According to rVV10, CTe2 (space group Cmce) (at 6 GPa) has a volume of 24.0 Å³ per atom.

At the DFT (PBEsol) level, Ta3Pd2 (space group I4/mmm) (-1.5% equibiaxial strain in (100)) shows a volume of 16.2 Å³ per atom.

At the DFT (PBEsol) level, In4NP3 (space group P3m1) shows a volume of 22.8 Å³ per atom.

According to DFT (PBEsol), Sr2CrTaO6 (space group P4/mbm) (remark: not the ground state) has a volume of 12.1 Å³ per atom.

According to PET-MAD-S 1.6 (machine-learned potential), Cr3Si-type V3Ge has a volume of 13.3 Å³ per atom. In the lab, it shows a volume of 13.61 Å³/atom (diffraction).

At the HSE06 hybrid DFT level, KAu2P (space group I-42d) (+1.5% equibiaxial strain in (001)) (remark: doubtful) shows a volume of 32.3 Å³ per atom.

At the r²SCAN+rVV10 level, tetradecafluoropentacene (space group P2_1/c) (-2% equibiaxial strain in (010)) shows a volume of 10.3 Å³ per atom. When unstrained C22F14 (P21/c) is measured, the volume is 11.07 Å³/atom (173 K, diffraction).

At the r2SCAN meta-GGA level, Y2OS2 (space group P2_1/c) shows a volume of 19.3 Å³ per atom. Experiment gives it a volume of 19.20 Å³/atom (293 K, diffraction).

According to SevenNet-0 (machine-learned potential), Sc6RuSe2 (space group P-62m) has a volume of 19.9 Å³ per atom.

According to r2SCAN meta-GGA, WTeO6 (space group Cmmm) has a volume of 14.6 Å³ per atom.

According to DFT (PBEsol), ordered Ta1.5Nb0.5O3 (space group P-1) (uniaxial strain ∥ [100]: +2.4%) has a volume of 13.6 Å³ per atom.

According to PET-OMat-S (machine-learned potential), Mo15Ru (space group Pm-3m) has a volume of 15.7 Å³ per atom.

According to GFN1-xTB (tight binding), hcp copper has a volume of 14.0 Å³ per atom. In the lab, Cu (Fm-3m) shows a volume of 11.58 Å³/atom (diffraction).

At the PET-OMAD-S (machine-learned potential) level, Ag5Al2 (space group C2/c) shows a volume of 16.2 Å³ per atom.

According to r2SCAN meta-GGA, Ta2Pt (space group I4/mmm) has a volume of 16.9 Å³ per atom.

At the DFT-LDA level, ordered In0.2Al0.8Sb0.8As0.2 (space group I-4) shows a volume of 27.8 Å³ per atom.